Compound  Space group  Case  Theory  Remark  Magnetic moment [μB per atom]  experimental value
tetragonal MnFeAl₂  P4/mmm  uniaxial [100] strain of -1.5%, laterally clamped  optB86b-vdW  -  0.60  unstrained MnFeAl2 (alloy, Pm-3m): saturation moment per atom 0.4725 μB (5 K, vibrating sample magnetometry)
Mn3IrN  P-4m2  -  PBEsol  -  0.00  -
perovskite rubidium manganese fluoride  -  lattice parameters set to KMnF₃ values  HSEsol  -  0.00  -
orthorhombic FeCoPtNi  Pmmm  uniaxial strain ∥ [001]: -1.6%  PBE  -  1.38  unstrained Fe0.25Co0.25Ni0.25Pt0.25 (alloy, Fm-3m): saturation moment per atom 1.464 μB (magnetization isotherm at 50 K)
Fe3Li3Se4  Cm  -  PBEsol  not the ground state  1.07  -
Mn2CoNi  Pmmm  +2% biaxial strain in the (001) plane, other dimensions held  PBEsol  -  0.00  -
FeCoAgPb  F-43m  at 6 GPa  PBEsol  -  1.04  -
rhombohedral LiNiF₃  R-3  -  PBE+U  -  0.00  -
tetragonal HfNi₁₂Al₃  P4/mmm  -  PBE  -  0.12  -
rhombohedral CuFeC₂O₆  R-3  under biaxial strain of -1.5% in the (0001) plane  WC  -  0.50  -
orthorhombic VNbO₄  Cmmm  at p = 16 GPa  r2SCAN  -  0.31  -
FeNiSSe  Pmm2  -  LDA  -  0.00  -
CoCu3  Pmmm  +1% biaxial strain in the (001) plane  PBE  -  0.40  -
tetragonal FePt₂Co  P4/mmm  -  PBEsol  -  1.37  -
tetragonal Sr₂ZrRuO₆  I4/m  under biaxial strain of +2% in the (001) plane  PBEsol  -  0.20  -
monoclinic Cr3Se4  C2/m  -2% uniaxial strain along [010]  LDA  -  1.34  -
orthorhombic RbFe₂S₃  Cmcm  uniaxial strain ∥ [100]: +0.8%  PBE  -  0.16  -
cubic ErGa₃  Pm-3m  at p = 15 GPa  r2SCAN  -  0.67  -
monoclinic FeCo₂NiB₄  Pm  at p = 16 GPa  PBE  -  0.00  -
rhombohedral PbNbVO₆  R3  -  r2SCAN  -  0.00  -
RuCoCdAl  P4mm  -  TPSS  -  0.32  -
SrFe2ZrO6  P4/mmm  at 12 GPa  AM05  -  0.36  -
orthorhombic CrGe₂S₃  Immm  uniaxial strain ∥ [001]: -2.4%  PBEsol  -  0.67  -
orthorhombic V₂GeO₄F₂  Pnma  -  vdW-DF-C09  -  0.44  -
Fe2RuPd2Ni3  Pmm2  +1.5% biaxial strain in the (010) plane  PBE  -  1.18  -
SbVS4  P3m1  -3% biaxial strain in the (0001) plane, other dimensions held  vdW-DF-cx  -  0.15  -
orthorhombic Nb₄V₂Ge₅  Ibam  -  PBE  -  0.00  -
orthorhombic Sr₅Ti₄CrO₁₅  Cmmm  -  r2SCAN  -  0.08  -
hexagonal TiMn₂  P6₃/mmc  -  r2SCAN  doubtful  0.67  -
orthorhombic Mn₃CuAu₂Sn₂  Amm2  uniaxial strain ∥ [100]: +2%  rSCAN  -  1.46  -
tetragonal Bi₂RuVO₆  P4/mmm  at p = 12 GPa  PBEsol  -  0.06  -
Ta3Co5B2  P4/mbm  -  PBE  -  0.01  -